DFT results

Compound; Symmetry; Case; Theory; Mean atomic volume [Å3/atom]; experiment
orthorhombic Rb2AuBr; Cmcm; -; r2SCAN; 39; -
hexagonal Na2CdZnP2; P-6m2; -; PET-OMat-S (machine-learned potential); 22; -
rhombohedral NaLi2Sb; R3m; -; SG4; 24; -
Ti3Co2Ir3; P-62m; -; HSE06; 14; -
rhombohedral Cu3VSSe3; R3m; -; r2SCAN; 21; -
orthorhombic Y2S2Se; Immm; -; r2SCAN; 28; -
cubic TaFe2In; Fm-3m; -; PBEsol; 14; -
GaAl2P2As; I-4m2; +1.5% uniaxial strain along [110]; PBEsol; 21; -
tetragonal SiS2; -; -; r2SCAN+D4; 22; volume 21.34 Å³/atom (diffraction)
tetragonal CaSc2Pt3; P4/mmm; -; SOGGA; 18; -
cubic Nb6InSn; Pm-3; +1% strain applied along the [001] axis; r2SCAN+rVV10; 19; -
trigonal LiInGeF6; P312; -; r2SCAN; 15; -